Relaxed structures from a DFT study of interstitial Cr in SnO (P4/nmm)

They can include metastable forms and reference structures, such as a clean host or a free molecule. Learned potentials proposed many of the starting structures, and made any amorphous part.

A periodic cell (CrO50Sn50, charge +1, atomic moments summing to 2.7 μB), relaxed in r2SCAN+rVV10 with forces of up to 0.15 eV/Å left:
101
Lattice="0 -11.3837 4.7668 -7.5891 3.7946 9.5336 -11.3837 3.7946 -4.7668" pbc="T T T"
Sn -12.316 -0.977 -1.156
Sn -12.354 2.831 -1.172
Sn -8.544 2.806 -1.172
Sn -8.543 -1.03 -1.05
O -12.331 -2.842 0.039
O -10.458 -0.956 0.049
O -6.624 -0.954 0.043
O -2.842 -0.966 -0.036
O -12.342 0.932 -0.029
O -8.546 0.925 0.002
O -4.739 0.927 -0.009
O -10.449 2.835 -0.029
O -14.23 2.851 0.004
Cr -8.539 -4.759 0.132
O -4.741 -2.835 0.052
O -10.485 -4.764 0.306
O -6.595 -4.756 0.316
O -8.539 -2.812 0.301
Sn -2.814 -2.85 1.145
Sn -14.232 0.938 1.117
Sn -10.451 0.969 1.143
Sn -6.645 0.966 1.149
Sn -14.231 4.763 1.13
Sn -2.864 0.919 1.158
Sn -10.547 -6.763 1.328
Sn -6.531 -6.757 1.331
Sn -10.538 -2.756 1.313
Sn -6.537 -2.744 1.317
Sn -12.279 -0.915 3.496
Sn -8.561 2.827 3.543
Sn -16.133 2.942 3.478
Sn -12.324 2.878 3.542
Sn -4.71 -8.569 3.602
Sn -12.32 -4.759 3.568
Sn -4.734 -4.751 3.582
Sn -8.545 -4.742 3.615
Sn -8.532 -0.933 3.594
Sn -4.729 -0.936 3.604
Sn -0.872 -8.559 3.715
O -14.223 -0.93 4.488
O -16.135 0.989 4.467
O -6.637 -8.556 4.732
O -4.74 -6.659 4.732
O -12.343 -6.638 4.735
O -8.549 -6.649 4.728
O -2.844 -4.757 4.728
O -14.237 -4.727 4.7
O -10.442 -4.733 4.745
O -6.648 -4.749 4.729
O -12.348 -2.818 4.697
O -8.544 -2.842 4.741
O -4.742 -2.845 4.73
O -10.439 -0.923 4.737
O -6.637 -0.93 4.747
O -12.346 0.964 4.704
O -8.544 0.97 4.736
O -4.739 0.965 4.748
O -14.245 2.853 4.68
O -10.443 2.855 4.708
O -6.637 2.858 4.676
O -12.339 4.748 4.721
O -0.95 -10.473 4.814
O -2.824 -8.556 4.777
O -16.13 4.758 4.76
O -18.051 6.623 4.82
Sn -14.273 -2.799 5.687
Sn -14.284 0.931 5.692
Sn -10.446 -6.65 5.879
Sn -6.646 -6.658 5.869
Sn -2.868 -6.649 5.901
Sn -10.456 -2.819 5.883
Sn -6.64 -2.837 5.875
Sn -10.448 0.971 5.882
Sn -6.642 0.975 5.883
Sn -18.029 4.693 5.902
Sn -14.229 4.707 5.903
Sn -16.139 -0.953 7.149
Sn -4.75 -4.733 8.098
Sn -8.613 -4.744 8.231
Sn -4.741 -8.602 8.253
Sn -8.59 -0.92 8.312
Sn -12.365 -4.719 8.373
Sn -12.347 2.82 8.384
Sn -8.52 2.859 8.374
Sn -16.135 -4.663 8.489
Sn -12.418 -0.955 8.487
O -4.746 -6.656 9.24
O -6.669 -4.74 9.231
O -8.54 -6.629 9.444
O -8.54 -2.85 9.429
O -6.645 -0.945 9.428
O -10.443 -4.745 9.476
O -10.447 -0.957 9.522
O -8.54 0.942 9.492
O -14.211 -4.75 9.582
O -12.33 -2.868 9.59
O -16.131 -2.909 9.858
Sn -6.612 -6.6 10.438
Sn -6.612 -2.873 10.432
Sn -10.435 -6.635 10.633
Sn -10.393 -2.864 10.662

A periodic cell (CrO24Sn24, charge +2, net moment 4 μB), relaxed in HSE06:
49
Lattice="7.5891 -3.7946 4.7668 3.7946 7.5891 -4.7668 -3.7946 7.5891 4.7668" pbc="T T T"
Sn 2.897 10.452 -1.192
Sn 6.648 6.606 -1.082
Sn 2.86 6.526 -0.987
O 0.962 10.445 -0.199
O 8.553 6.627 0.046
O 2.828 8.536 0.024
O 2.814 12.361 0.043
O 6.643 4.723 0.081
O 10.435 4.711 0.089
O 4.758 6.635 0.097
O 0.919 6.666 0.096
O 0.895 14.211 0.099
Cr 2.818 2.819 0.296
O 2.813 0.873 0.434
O 0.879 2.834 0.431
O 4.779 2.805 0.359
O 2.825 4.777 0.372
Sn 0.914 8.601 0.974
Sn 0.902 12.28 0.986
Sn 8.548 4.725 1.185
Sn 4.745 8.572 1.155
Sn 4.846 4.829 1.335
Sn 0.804 0.814 1.4
Sn 4.864 0.815 1.382
Sn 0.811 4.862 1.38
Sn -0.97 10.409 2.496
Sn 6.671 6.662 3.383
Sn 2.832 2.839 3.647
Sn 6.694 2.768 3.582
Sn 2.765 6.686 3.593
Sn 6.659 10.516 3.579
Sn 6.74 -0.957 3.797
Sn -0.964 6.761 3.793
Sn 2.738 10.422 3.767
O 6.663 4.736 4.525
O 4.756 6.657 4.518
O 6.663 8.557 4.528
O 4.752 2.879 4.719
O 2.877 4.77 4.738
O 2.851 0.966 4.752
O 6.645 0.974 4.849
O 0.964 2.874 4.774
O 4.75 10.401 4.752
O 0.957 6.646 4.851
O 2.883 8.498 4.87
Sn 4.798 4.79 5.668
Sn 4.836 8.501 5.719
Sn 4.726 0.963 5.919
Sn 0.95 4.74 5.943

A periodic cell (CrO24Sn24, charge +1, net moment 3 μB), relaxed in HSE06:
49
Lattice="7.5891 -3.7946 4.7668 3.7946 7.5891 -4.7668 -3.7946 7.5891 4.7668" pbc="T T T"
Sn 2.895 10.444 -1.176
Sn 6.641 6.609 -1.073
Sn 2.862 6.538 -0.999
O 0.977 10.447 -0.176
O 2.843 8.538 0.026
O 6.635 8.537 0.01
O 2.842 12.355 0.033
O 6.636 4.745 0.096
O 10.435 4.708 0.084
O 0.926 6.648 0.079
O 4.758 6.635 0.107
O 8.555 6.628 0.053
O 0.914 14.23 0.057
Cr 2.826 2.823 0.233
O 4.784 2.826 0.346
O 2.837 0.874 0.4
O 0.882 2.827 0.401
O 2.831 4.779 0.353
Sn 0.926 8.582 1.011
Sn 0.921 12.304 1.01
Sn 8.549 4.726 1.187
Sn 4.739 8.565 1.175
Sn 4.834 4.828 1.339
Sn 0.826 0.817 1.369
Sn 4.863 0.83 1.357
Sn 0.827 4.851 1.359
Sn -0.963 10.422 2.438
Sn 6.658 6.656 3.463
Sn 2.819 2.823 3.647
Sn 6.687 2.775 3.588
Sn 2.777 6.68 3.595
Sn 6.652 10.51 3.576
Sn 2.743 10.444 3.749
Sn 6.734 -0.96 3.784
Sn -0.944 6.749 3.768
O 6.652 4.714 4.566
O 4.725 6.652 4.568
O 6.652 8.582 4.557
O 4.741 2.844 4.711
O 2.85 4.751 4.725
O 4.741 10.436 4.743
O 6.645 0.97 4.844
O 0.962 2.858 4.797
O 2.858 8.519 4.831
O 0.975 6.645 4.852
Sn 4.769 4.76 5.715
Sn 4.807 8.53 5.757
Sn 4.729 0.96 5.922
Sn 0.956 4.739 5.941

A periodic cell (CrO24Sn24, net moment 2 μB), relaxed in HSE06:
49
Lattice="7.5891 -3.7946 4.7668 3.7946 7.5891 -4.7668 -3.7946 7.5891 4.7668" pbc="T T T"
Sn 2.882 10.437 -1.188
Sn 6.651 6.619 -1.093
Sn 2.842 6.508 -0.997
O 1.01 10.473 -0.13
O 8.505 2.848 0.017
O 2.833 8.509 0.005
O 6.621 8.528 0.039
O 4.729 10.402 0.031
O 10.411 4.692 0.058
O 6.647 4.771 0.096
O 0.921 6.644 0.101
O 4.754 6.617 0.078
O 8.577 6.645 0.058
Cr 2.831 2.825 0.241
O 2.858 0.874 0.411
O 0.878 2.804 0.405
O 4.798 2.845 0.379
O 2.822 4.783 0.403
Sn 0.934 8.59 1.045
Sn 0.989 12.37 1.063
Sn 8.555 4.737 1.191
Sn 4.719 8.544 1.176
Sn 0.829 0.781 1.327
Sn 4.845 4.845 1.349
Sn 4.871 0.828 1.362
Sn 0.817 4.848 1.364
Sn -0.942 10.444 2.458
Sn 6.658 6.664 3.544
Sn 2.798 2.795 3.625
Sn 6.688 2.797 3.593
Sn 2.791 6.675 3.592
Sn 6.62 10.48 3.551
Sn -0.922 6.795 3.706
Sn 6.752 -0.973 3.773
Sn 2.739 10.453 3.765
O 4.734 2.798 4.634
O 6.649 4.712 4.623
O 4.701 6.633 4.617
O 6.648 8.594 4.623
O 2.785 4.724 4.651
O -0.89 4.793 4.689
O -2.87 6.684 4.69
O 6.665 0.968 4.821
O 0.992 6.679 4.841
O 2.859 8.528 4.826
Sn 4.729 4.721 5.798
Sn 4.794 8.524 5.798
Sn 4.74 0.974 5.904
Sn 0.946 4.741 5.885

A periodic cell (CrO24Sn24, charge +4), relaxed in HSE06 with forces of up to 0.11 eV/Å left:
49
Lattice="7.5891 -3.7946 4.7668 3.7946 7.5891 -4.7668 -3.7946 7.5891 4.7668" pbc="T T T"
Sn 6.652 6.638 -1.18
Sn 2.804 10.381 -1.168
Sn 2.895 6.567 -1.024
O 2.789 1.029 -0.01
O 0.979 2.89 -0.006
O 6.698 4.781 -0.008
O 0.937 6.615 0.02
O 4.824 6.698 0.034
O 2.858 8.516 0.032
O 0.916 10.413 -0.002
O 2.835 12.272 -0.014
O 0.949 14.211 0.018
O 4.827 2.907 0.337
O 2.969 4.834 0.386
Cr 3.035 2.982 0.743
Sn 8.58 4.748 1.135
Sn 0.935 8.534 1.112
Sn 4.78 8.59 1.109
Sn 0.95 12.3 1.136
Sn 4.9 0.77 1.239
Sn 0.901 0.856 1.187
Sn 0.789 4.851 1.232
Sn 5.016 4.978 1.325
Sn -1.461 10.057 3.088
Sn 2.778 2.814 3.545
Sn 6.679 2.84 3.553
Sn -0.961 6.563 3.648
Sn 2.836 6.659 3.575
Sn 6.665 6.66 3.589
Sn 6.639 10.428 3.606
Sn 6.586 -0.932 3.656
Sn 2.797 10.454 3.708
O 4.688 2.858 4.602
O 2.832 4.714 4.641
O 2.865 0.982 4.651
O 6.6 0.977 4.747
O 0.952 2.831 4.677
O 6.642 4.707 4.682
O 4.745 6.62 4.694
O 6.657 8.546 4.724
O 6.677 -2.849 4.757
O 4.727 -0.936 4.755
O 0.914 6.609 4.77
O 2.856 8.502 4.794
O 4.745 10.427 4.758
Sn 4.709 4.685 5.682
Sn 4.698 0.973 5.847
Sn 0.941 4.691 5.862
Sn 4.784 8.542 5.854

A periodic cell (CrO24Sn24, charge +4, net moment 4 μB), relaxed in HSE06:
49
Lattice="7.5891 -3.7946 4.7668 3.7946 7.5891 -4.7668 -3.7946 7.5891 4.7668" pbc="T T T"
Sn 6.664 6.649 -1.169
Sn 2.82 10.378 -1.161
Sn 2.888 6.536 -1.004
O 2.802 1.031 -0.056
O 1.005 2.91 -0.031
O 6.704 4.786 -0.015
O 0.899 6.637 0.033
O 4.838 6.694 0.026
O 2.85 8.501 0.042
O 0.924 10.413 -0.014
O 2.839 12.275 -0.012
O 0.95 14.192 0.009
O 4.898 2.892 0.371
O 2.952 4.912 0.442
Cr 2.95 2.958 0.602
Sn 8.569 4.742 1.132
Sn 0.943 8.545 1.1
Sn 4.775 8.569 1.131
Sn 0.953 12.291 1.13
Sn 0.869 0.814 1.167
Sn 4.906 0.824 1.233
Sn 0.783 4.877 1.24
Sn 4.99 4.934 1.302
Sn -1.474 9.999 2.941
Sn 2.814 2.822 3.602
Sn 6.677 2.845 3.565
Sn -0.952 6.565 3.65
Sn 2.817 6.665 3.583
Sn 6.669 6.657 3.576
Sn 6.627 10.422 3.592
Sn 6.583 -0.929 3.651
Sn 2.747 10.457 3.719
O 2.893 0.984 4.702
O 6.599 0.967 4.74
O 0.95 2.821 4.709
O 4.73 2.864 4.684
O 2.837 4.733 4.7
O 6.646 4.737 4.674
O 4.75 6.623 4.668
O 6.661 8.534 4.716
O 6.664 -2.852 4.753
O 4.741 -0.942 4.77
O 0.907 6.619 4.782
O 2.867 8.487 4.791
O 4.729 10.425 4.753
Sn 4.718 4.709 5.666
Sn 4.788 8.548 5.837
Sn 4.725 0.952 5.883
Sn 0.922 4.706 5.893

A periodic cell (CrO24Sn24, charge -2, net moment 4 μB), relaxed in HSE06:
49
Lattice="7.5891 -3.7946 4.7668 3.7946 7.5891 -4.7668 -3.7946 7.5891 4.7668" pbc="T T T"
Sn 2.859 10.456 -1.197
Sn 2.807 6.463 -1.051
Sn 6.646 6.649 -1.138
O 2.826 8.452 -0.087
O 1.047 10.488 -0.053
O 8.446 2.897 -0.032
O 10.382 4.693 0.025
O 4.727 6.598 0.02
O 4.672 10.344 0.033
O 6.636 4.819 0.053
O 0.923 6.599 0.053
O 6.576 8.505 0.071
Cr 2.854 2.819 0.327
O 2.906 0.867 0.44
O 0.892 2.768 0.398
O 4.829 2.873 0.423
O 2.835 4.784 0.442
Sn 8.537 4.743 1.144
Sn 4.659 8.506 1.14
Sn 0.988 8.551 1.146
Sn 0.94 12.331 1.215
Sn 0.83 0.742 1.291
Sn 4.925 0.817 1.346
Sn 4.864 4.878 1.347
Sn 0.809 4.858 1.352
Sn -0.881 10.502 2.55
Sn 6.619 10.463 3.524
Sn 2.798 2.793 3.636
Sn 6.653 2.83 3.584
Sn 2.818 6.62 3.583
Sn 6.785 -0.973 3.742
Sn 6.651 6.669 3.66
Sn -0.91 6.808 3.676
Sn 2.716 10.457 3.716
O 4.727 2.665 4.54
O 2.655 4.683 4.569
O -0.818 4.817 4.583
O -2.864 6.774 4.573
O 6.668 4.698 4.729
O 4.675 6.628 4.716
O 2.83 8.543 4.727
O 6.628 8.636 4.714
O 4.791 -0.924 4.779
O 6.699 0.939 4.779
O 1.014 6.703 4.827
Sn 0.934 4.733 5.822
Sn 4.744 0.986 5.857
Sn 4.748 8.566 5.893
Sn 4.9 4.864 6.08

A periodic cell (CrO24Sn24, charge -4, net moment 2 μB), relaxed in HSE06 with forces of up to 0.11 eV/Å left:
49
Lattice="7.5891 -3.7946 4.7668 3.7946 7.5891 -4.7668 -3.7946 7.5891 4.7668" pbc="T T T"
Sn 2.875 10.445 -1.205
Sn 2.96 6.266 -1.118
Sn 6.561 6.531 -1.084
O 4.98 2.391 -0.512
O 2.882 4.265 -0.512
O 6.907 4.64 -0.222
O 10.197 4.777 -0.061
O 3.008 8.553 -0.102
O 1.067 10.399 -0.053
O 6.444 8.607 -0.04
O 0.737 2.677 0.141
O 8.629 2.718 0.141
O 1.229 6.572 0.088
O 4.641 10.579 0.136
O 0.742 14.317 0.101
O 4.71 6.384 0.181
O 2.87 1.54 0.598
Sn 0.95 12.335 1.045
Sn 4.912 1.084 1.133
Cr 2.377 3.408 1.135
Sn 1.161 8.51 1.103
Sn 8.474 4.701 1.153
Sn 4.691 8.507 1.182
Sn 0.734 0.92 1.271
Sn 0.657 5.233 1.702
Sn 4.693 4.777 1.793
Sn 2.972 6.605 3.326
Sn -0.681 10.003 3.316
Sn 6.817 2.81 3.52
Sn 6.707 6.499 3.463
Sn -0.909 6.743 3.472
Sn 3.075 10.308 3.516
Sn 6.586 10.441 3.635
Sn 6.631 -0.845 3.75
Sn 2.62 2.945 3.735
O 4.543 2.907 4.612
O 6.72 8.471 4.643
O -1.03 4.89 4.671
O 2.677 4.907 4.731
O 4.973 6.487 4.738
O 3.125 8.349 4.716
O 4.642 -0.762 4.816
O 6.793 4.551 4.779
O 6.602 1.122 4.919
O 0.698 6.879 4.874
Sn 4.769 4.711 5.848
Sn 4.655 1.064 5.917
Sn 0.844 4.996 5.914
Sn 4.878 8.357 5.893

A periodic cell (CrO24Sn24, charge -3, net moment 3 μB), relaxed in HSE06 with forces of up to 0.10 eV/Å left:
49
Lattice="7.5891 -3.7946 4.7668 3.7946 7.5891 -4.7668 -3.7946 7.5891 4.7668" pbc="T T T"
Sn 6.638 6.638 -1.161
Sn 2.855 10.428 -1.208
Sn 2.802 6.458 -1.076
O 2.905 8.451 -0.187
O 10.417 4.714 0.009
O 6.625 4.816 0.031
O 0.915 6.536 -0.043
O 4.739 6.586 0.003
O 6.568 8.496 0.047
O 4.684 10.368 0.029
O 1.063 10.465 -0.037
Cr 2.857 2.835 0.332
O 2.906 0.879 0.442
O 0.895 2.799 0.414
O 4.831 2.892 0.437
O 2.852 4.799 0.463
Sn 8.535 4.718 1.093
Sn 4.635 8.494 1.105
Sn 0.957 12.316 1.239
Sn 0.838 0.749 1.289
Sn 4.949 0.832 1.316
Sn 0.817 4.894 1.338
Sn 4.875 4.884 1.345
Sn 0.947 8.595 1.253
Sn -0.889 10.5 2.567
Sn 6.605 10.452 3.519
Sn 6.639 2.834 3.591
Sn 2.822 6.628 3.583
Sn 6.806 -0.955 3.743
Sn 2.81 2.813 3.654
Sn 6.647 6.661 3.693
Sn -0.918 6.808 3.69
Sn 2.713 10.444 3.685
O 4.706 2.679 4.608
O 2.678 4.687 4.617
O -0.83 4.808 4.587
O -2.855 6.766 4.598
O 2.751 8.54 4.642
O 4.672 10.56 4.607
O 4.672 6.637 4.744
O 6.638 8.643 4.741
O 4.78 -0.942 4.756
O 6.656 0.931 4.803
O 6.658 4.688 4.769
O 0.99 6.677 4.828
Sn 0.925 4.734 5.834
Sn 4.722 0.962 5.873
Sn 4.816 8.512 6.013
Sn 4.881 4.863 6.116

A periodic cell (CrO24Sn24, charge +4, net moment 4 μB), relaxed in HSE06 with forces of up to 0.15 eV/Å left:
49
Lattice="7.5891 -3.7946 4.7668 3.7946 7.5891 -4.7668 -3.7946 7.5891 4.7668" pbc="T T T"
Sn 6.628 6.668 -1.11
Sn 2.812 10.437 -1.131
Sn 2.88 6.577 -1.001
O 1.023 2.795 -0.011
O 6.658 4.795 0.017
O 10.4 4.753 0.04
O 8.513 6.662 0.044
O 2.83 8.539 0.037
O 0.918 10.458 0.018
O 2.834 12.355 0.041
O 0.915 14.26 0.048
O 0.932 6.621 0.091
O 4.782 6.7 0.074
O 2.939 4.804 0.336
O 2.951 0.854 0.355
Cr 2.992 2.83 0.415
O 4.927 2.831 0.426
Sn 0.944 8.568 1.142
Sn 0.94 12.336 1.136
Sn 8.524 4.744 1.17
Sn 4.745 8.598 1.15
Sn 0.851 0.832 1.268
Sn 4.934 0.766 1.322
Sn 0.865 4.843 1.275
Sn 4.927 4.908 1.327
Sn -1.748 10.384 2.786
Sn 2.822 2.804 3.609
Sn 6.729 2.797 3.598
Sn 2.82 6.623 3.578
Sn 6.702 6.661 3.551
Sn 6.647 10.484 3.601
Sn 6.537 -0.961 3.7
Sn 2.696 10.469 3.717
Sn -0.915 6.701 3.759
O 4.765 6.625 4.627
O 4.789 2.842 4.693
O 0.935 2.86 4.721
O 2.902 4.683 4.714
O 6.675 4.73 4.668
O 6.629 8.578 4.687
O 4.695 10.437 4.744
O 6.667 0.908 4.787
O 2.875 1.007 4.766
O 1.014 6.576 4.822
O 2.876 8.478 4.757
Sn 4.772 4.69 5.663
Sn 4.749 8.581 5.707
Sn 4.747 0.971 5.92
Sn 0.949 4.7 5.911

A periodic cell (CrO24Sn24, net moment 4 μB), relaxed in HSE06:
49
Lattice="7.5891 -3.7946 4.7668 3.7946 7.5891 -4.7668 -3.7946 7.5891 4.7668" pbc="T T T"
Sn 2.877 10.442 -1.185
Sn 6.649 6.621 -1.1
Sn 2.844 6.514 -1.003
O 1.002 10.469 -0.126
O 8.504 2.846 0.015
O 2.831 8.516 0.008
O 6.623 8.535 0.028
O 4.734 10.411 0.023
O 10.412 4.695 0.059
O 6.644 4.769 0.085
O 0.923 6.645 0.097
O 4.754 6.623 0.076
O 8.572 6.644 0.052
Cr 2.835 2.825 0.274
O 2.855 0.872 0.406
O 0.88 2.806 0.399
O 4.801 2.84 0.373
O 2.83 4.784 0.392
Sn 0.931 8.591 1.049
Sn 0.976 12.363 1.075
Sn 8.551 4.737 1.186
Sn 4.722 8.549 1.17
Sn 0.827 0.785 1.333
Sn 4.85 4.848 1.346
Sn 4.875 0.821 1.358
Sn 0.815 4.851 1.36
Sn -0.944 10.436 2.473
Sn 6.658 6.663 3.542
Sn 2.803 2.803 3.624
Sn 6.687 2.798 3.59
Sn 2.795 6.671 3.591
Sn 6.625 10.48 3.554
Sn -0.933 6.787 3.709
Sn 6.75 -0.973 3.77
Sn 2.742 10.448 3.758
O 4.737 2.804 4.635
O 6.652 4.712 4.623
O 4.708 6.634 4.618
O 6.646 8.593 4.625
O 2.797 4.729 4.659
O -0.902 4.787 4.703
O -2.874 6.681 4.706
O 6.664 0.968 4.819
O 0.988 6.672 4.837
O 2.859 8.521 4.824
Sn 4.737 4.723 5.801
Sn 4.797 8.521 5.802
Sn 4.736 0.974 5.9
Sn 0.946 4.74 5.886

A periodic cell (CrO24Sn24, charge -1, net moment 3 μB), relaxed in HSE06 with forces of up to 0.16 eV/Å left:
49
Lattice="7.5891 -3.7946 4.7668 3.7946 7.5891 -4.7668 -3.7946 7.5891 4.7668" pbc="T T T"
Sn 2.864 10.455 -1.187
Sn 6.648 6.64 -1.118
Sn 2.835 6.49 -1.006
O 1.016 10.486 -0.101
O 8.469 2.852 0.047
O 2.818 8.502 -0.008
O 4.715 10.387 0.027
O 10.389 4.69 0.055
O 6.64 4.793 0.073
O 0.928 6.633 0.109
O 4.745 6.623 0.062
O 6.609 8.542 0.056
Cr 2.845 2.819 0.259
O 2.875 0.865 0.411
O 0.885 2.788 0.386
O 4.818 2.844 0.393
O 2.837 4.783 0.416
Sn 0.935 8.595 1.062
Sn 8.544 4.748 1.186
Sn 4.705 8.544 1.172
Sn 0.986 12.393 1.161
Sn 0.834 0.765 1.312
Sn 4.882 0.813 1.358
Sn 0.813 4.838 1.358
Sn 4.858 4.858 1.352
Sn -0.926 10.451 2.467
Sn 6.616 10.469 3.538
Sn 2.802 2.801 3.621
Sn 6.683 2.805 3.587
Sn 2.803 6.647 3.592
Sn 6.659 6.672 3.587
Sn -0.939 6.802 3.675
Sn 6.76 -0.987 3.76
Sn 2.736 10.452 3.762
O 4.747 2.757 4.576
O 2.755 4.716 4.626
O 6.664 4.701 4.644
O -0.869 4.796 4.643
O 4.697 6.624 4.638
O -2.879 6.724 4.628
O 6.638 8.612 4.663
O 4.786 -0.934 4.818
O 6.682 0.955 4.798
O 0.992 6.687 4.827
O 2.86 8.517 4.81
Sn 4.786 8.515 5.822
Sn 4.744 0.989 5.885
Sn 0.937 4.742 5.852
Sn 4.766 4.725 5.913

A periodic cell (CrO24Sn24, charge -1, net moment 5 μB), relaxed in HSE06:
49
Lattice="7.5891 -3.7946 4.7668 3.7946 7.5891 -4.7668 -3.7946 7.5891 4.7668" pbc="T T T"
Sn 2.861 10.439 -1.191
Sn 2.843 6.482 -1.052
Sn 6.645 6.626 -1.118
O 2.871 8.502 -0.08
O 1.019 10.459 -0.089
O 10.422 4.7 0.038
O 0.93 6.608 0.017
O 6.615 8.533 0.031
O 4.725 10.423 0.02
O 6.634 4.777 0.056
O 4.757 6.615 0.057
Cr 2.839 2.824 0.303
O 2.862 0.868 0.43
O 0.88 2.814 0.414
O 4.808 2.845 0.379
O 2.841 4.785 0.4
Sn 8.542 4.721 1.142
Sn 4.695 8.535 1.14
Sn 0.977 8.555 1.12
Sn 0.974 12.351 1.104
Sn 0.82 0.78 1.332
Sn 4.906 0.824 1.335
Sn 0.821 4.875 1.345
Sn 4.86 4.854 1.345
Sn -0.935 10.443 2.505
Sn 6.62 10.464 3.549
Sn 2.815 2.819 3.65
Sn 6.67 2.822 3.587
Sn 2.817 6.657 3.579
Sn 6.652 6.652 3.61
Sn -0.936 6.804 3.707
Sn 2.714 10.446 3.705
Sn 6.772 -0.958 3.758
O 4.722 2.807 4.687
O 2.802 4.718 4.703
O 6.655 4.705 4.687
O -0.906 4.794 4.697
O 4.703 6.634 4.67
O -2.873 6.685 4.713
O 2.824 8.524 4.738
O 6.639 8.604 4.666
O 4.697 10.477 4.69
O 4.774 -0.948 4.8
O 6.651 0.968 4.815
O 0.989 6.661 4.821
Sn 4.734 0.961 5.908
Sn 0.934 4.745 5.882
Sn 4.747 4.739 5.863
Sn 4.769 8.556 5.867

A periodic cell (CrO24Sn24, charge -1, net moment 1 μB), relaxed in HSE06 with forces of up to 0.18 eV/Å left:
49
Lattice="7.5891 -3.7946 4.7668 3.7946 7.5891 -4.7668 -3.7946 7.5891 4.7668" pbc="T T T"
Sn 2.864 10.434 -1.195
Sn 6.647 6.623 -1.112
Sn 2.845 6.466 -1.041
O 2.874 8.491 -0.09
O 1.024 10.459 -0.092
O 10.423 4.697 0.04
O 0.928 6.598 0.017
O 6.614 8.527 0.037
O 4.721 10.417 0.022
O 6.633 4.781 0.067
O 4.76 6.609 0.062
Cr 2.839 2.826 0.238
O 2.866 0.868 0.443
O 0.879 2.813 0.425
O 4.813 2.852 0.399
O 2.842 4.79 0.429
Sn 8.544 4.72 1.142
Sn 4.69 8.53 1.138
Sn 0.979 8.552 1.111
Sn 0.985 12.355 1.095
Sn 0.822 0.781 1.335
Sn 4.906 0.831 1.342
Sn 0.821 4.871 1.353
Sn 4.858 4.852 1.359
Sn -0.932 10.457 2.471
Sn 6.617 10.464 3.549
Sn 6.669 2.819 3.589
Sn 2.814 6.658 3.581
Sn 6.65 6.655 3.615
Sn 2.812 2.814 3.652
Sn -0.928 6.814 3.714
Sn 2.704 10.454 3.712
Sn 6.781 -0.96 3.763
O 4.721 2.801 4.685
O 2.793 4.716 4.696
O 6.655 4.704 4.682
O -0.899 4.798 4.685
O 4.698 6.638 4.67
O -2.87 6.69 4.707
O 2.815 8.529 4.731
O 6.638 8.609 4.67
O 4.691 10.484 4.684
O 4.779 -0.95 4.801
O 6.651 0.965 4.817
O 0.993 6.664 4.829
Sn 4.737 0.96 5.907
Sn 0.933 4.744 5.88
Sn 4.743 4.738 5.856
Sn 4.759 8.563 5.86

A periodic cell (CrO24Sn24, charge +2, net moment 4 μB), relaxed in DD-RSH-CAM:
49
Lattice="7.5891 -3.7946 4.7668 3.7946 7.5891 -4.7668 -3.7946 7.5891 4.7668" pbc="T T T"
Sn 2.896 10.451 -1.177
Sn 6.653 6.61 -1.062
Sn 2.863 6.519 -0.968
O 0.962 10.445 -0.197
O 2.828 8.531 0.021
O 2.814 12.365 0.038
O 6.646 4.727 0.083
O 10.432 4.709 0.091
O 4.761 6.638 0.098
O 8.556 6.629 0.051
O 0.919 6.666 0.09
O 0.895 14.21 0.094
Cr 2.82 2.82 0.32
O 2.814 0.872 0.434
O 0.878 2.834 0.43
O 4.78 2.808 0.367
O 2.827 4.778 0.378
Sn 0.92 8.594 0.952
Sn 0.909 12.286 0.964
Sn 4.744 8.571 1.139
Sn 8.547 4.726 1.171
Sn 4.85 4.834 1.316
Sn 0.804 0.813 1.378
Sn 4.866 0.813 1.362
Sn 0.809 4.863 1.359
Sn -0.974 10.401 2.488
Sn 6.671 6.662 3.395
Sn 6.691 2.77 3.597
Sn 2.768 6.682 3.608
Sn 6.654 10.512 3.598
Sn 2.83 2.836 3.667
Sn 6.742 -0.957 3.818
Sn -0.961 6.767 3.81
Sn 2.731 10.426 3.787
O 6.662 4.736 4.529
O 4.756 6.656 4.522
O 6.661 8.557 4.534
O 4.75 2.88 4.717
O 2.878 4.767 4.735
O 2.852 0.968 4.758
O 6.642 0.977 4.849
O 0.964 2.873 4.773
O 0.961 6.643 4.85
O 4.745 10.401 4.753
O 2.883 8.498 4.864
Sn 4.792 4.784 5.648
Sn 4.826 8.506 5.699
Sn 4.727 0.965 5.907
Sn 0.949 4.74 5.926

A periodic cell (CrO24Sn24, charge +1, net moment 3 μB), relaxed in DD-RSH-CAM with forces of up to 0.13 eV/Å left:
49
Lattice="7.5891 -3.7946 4.7668 3.7946 7.5891 -4.7668 -3.7946 7.5891 4.7668" pbc="T T T"
Sn 2.898 10.443 -1.161
Sn 6.645 6.612 -1.055
Sn 2.866 6.53 -0.979
O 0.982 10.447 -0.179
O 2.845 8.534 0.024
O 6.636 8.538 0.014
O 6.638 4.748 0.097
O 10.432 4.707 0.087
O 0.925 6.647 0.075
O 4.762 6.636 0.108
O 8.557 6.629 0.057
O 0.914 14.23 0.056
Cr 2.828 2.824 0.258
O 2.838 0.872 0.404
O 0.879 2.828 0.404
O 4.788 2.828 0.356
O 2.833 4.783 0.364
Sn 0.931 8.576 0.985
Sn 0.926 12.308 0.985
Sn 8.549 4.728 1.173
Sn 4.74 8.564 1.159
Sn 0.826 0.82 1.349
Sn 4.863 0.829 1.339
Sn 4.838 4.831 1.322
Sn 0.826 4.852 1.34
Sn -0.968 10.419 2.413
Sn 6.658 6.655 3.479
Sn 6.684 2.773 3.604
Sn 2.775 6.677 3.61
Sn 6.649 10.511 3.595
Sn 2.819 2.82 3.666
Sn 6.736 -0.96 3.806
Sn -0.942 6.756 3.788
Sn 2.735 10.446 3.771
O 6.651 4.709 4.564
O 4.72 6.652 4.565
O 6.651 8.586 4.557
O 4.739 2.844 4.713
O 2.849 4.749 4.725
O 4.737 10.436 4.745
O 6.642 0.972 4.846
O 0.963 2.857 4.797
O -0.952 4.769 4.797
O 2.857 8.518 4.828
O 0.977 6.643 4.853
Sn 4.766 4.757 5.691
Sn 4.8 8.532 5.733
Sn 4.729 0.96 5.91
Sn 0.956 4.738 5.925
